DFT results

MACE-MPA-0+D3(BJ) (machine-learned potential) gives rutile SnO2 an enthalpy of formation of -1.94 eV per atom. Experiment gives it a formation enthalpy of -138.8 kcal/mol (rutile).
GGA-PBE gives AuPdSi2 (Cmcm, no. 63) an enthalpy of formation of -0.08 eV per atom.
rev-vdW-DF2 gives ordered W0.5Mo0.5Te2 (P-6m2, no. 187) an enthalpy of formation of -0.15 eV per atom.
GGA-PBEsol predicts that SrHfSe3 (Pm-3m, no. 221) has an enthalpy of formation of -1.43 eV per atom.
DFT-LDA gives ZrMoH (Amm2, no. 38) an enthalpy of formation of -0.23 eV per atom.
GGA-PBEsol predicts that NbC (P6_3mc, no. 186) has an enthalpy of formation of 0.02 eV per atom. Experiment gives NbC (Fm-3m) a formation enthalpy of -140.7 kJ/mol (298 K).
r2SCAN meta-GGA gives Ba2TiPbO6 (Amm2) (remark: doubtful: it includes the strain energy of another functional's geometry) an enthalpy of formation of -2.68 eV per atom.
r2SCAN meta-GGA predicts that ZrSiO4 (Cmmm, no. 65) (remark: doubtful: it includes the strain energy of another functional's geometry) has an enthalpy of formation of -3.05 eV per atom. Experimentally, ZrSiO4 (tetragonal, I41/amd) has a formation enthalpy of -486.4 kcal/mol (298 K).
PET-MAD-S 1.6 (machine-learned potential) predicts that ScYAl2N4 (Pm, no. 6) has an enthalpy of formation of -1.57 eV per atom.
MACE-MPA-0 (machine-learned potential) gives Mg6HgS7 (R-3m) an enthalpy of formation of -1.20 eV per atom.
DFT-LDA predicts that Al3B3N5P (Amm2, no. 38) (remark: doubtful: it includes the strain energy of another functional's geometry) has an enthalpy of formation of -0.75 eV per atom.
GGA-PBEsol gives TiAs (P63/mmc) (remark: doubtful: it includes the strain energy of another functional's geometry) an enthalpy of formation of -0.97 eV per atom.
r2SCAN meta-GGA predicts that Hf3Nb3Si2 (R32, no. 155) (remark: doubtful: it includes the strain energy of another functional's geometry) has an enthalpy of formation of -0.30 eV per atom.
RPBE predicts that Ti5Pt5Ge3Si2 (R3m) (remark: doubtful: it includes the strain energy of another functional's geometry) has an enthalpy of formation of -0.86 eV per atom.
PET-OMAD-S (machine-learned potential) predicts that ScBAlN3 (P3m1, no. 156) has an enthalpy of formation of -1.05 eV per atom.
GGA-PBEsol predicts that IrCu (R-3m, no. 166) has an enthalpy of formation of 0.12 eV per atom.
SevenNet-0 (machine-learned potential) gives Nb2S5 (I4/mmm) an enthalpy of formation of -0.58 eV per atom.
GGA-PBEsol gives In3GaP3Sb (Pm, no. 6) an enthalpy of formation of -0.15 eV per atom.
GGA-PBE predicts that Mo2MnB2 (P4/mbm, no. 127) has an enthalpy of formation of -0.47 eV per atom.
r2SCAN meta-GGA gives GaBiO3 (R-3c, no. 167) (remark: doubtful: it includes the strain energy of another functional's geometry) an enthalpy of formation of -1.64 eV per atom.
GGA-PBEsol gives La2ScAlO6 (P4/mmm, no. 123) an enthalpy of formation of -3.41 eV per atom.
r2SCAN meta-GGA gives YTlO3 (R32) an enthalpy of formation of -2.27 eV per atom.
PBE+D3(BJ) predicts that Ti3ReS8 (P-6m2) has an enthalpy of formation of -1.05 eV per atom.
MACE-MPA-0 (machine-learned potential) gives Ir2CoNiSi4 (Pm, no. 6) an enthalpy of formation of -0.61 eV per atom.
PBE+U gives Sr2NiMoO6 (I4/m, no. 87) an enthalpy of formation of -2.52 eV per atom. In experiments on Sr2NiMoO6 (I4/m), the formation enthalpy is -2418 kJ/mol, or -2.506 eV/atom (powder, 298.15 K, drop solution calorimetry).
r2SCAN meta-GGA predicts that Ta3WMo4N4 (P4mm, no. 99) (remark: doubtful: it includes the strain energy of another functional's geometry) has an enthalpy of formation of -0.71 eV per atom.
PBE+U predicts that FeCr2BiO8 (P-3m1) has an enthalpy of formation of -1.62 eV per atom.
PET-OMat-S (machine-learned potential) gives full-Heusler MnCo2Ge an enthalpy of formation of -0.27 eV per atom. Measurements on it find a formation enthalpy of -126.4 kJ/mol (powder, 298 K, high-temperature direct synthesis calorimetry).
GGA-PBEsol gives PbGe3 (C2/m) an enthalpy of formation of 0.18 eV per atom.
r2SCAN meta-GGA gives NaLaSn2O6 (I-42m, no. 121) (remark: doubtful: it includes the strain energy of another functional's geometry) an enthalpy of formation of -2.37 eV per atom.
PBE+D3(BJ) predicts that KP2 (Fd-3m, no. 227) (remark: doubtful) has an enthalpy of formation of 0.02 eV per atom.
r2SCAN meta-GGA predicts that HfIrSi2 (Pmn21) (remark: doubtful: it includes the strain energy of another functional's geometry) has an enthalpy of formation of -0.67 eV per atom.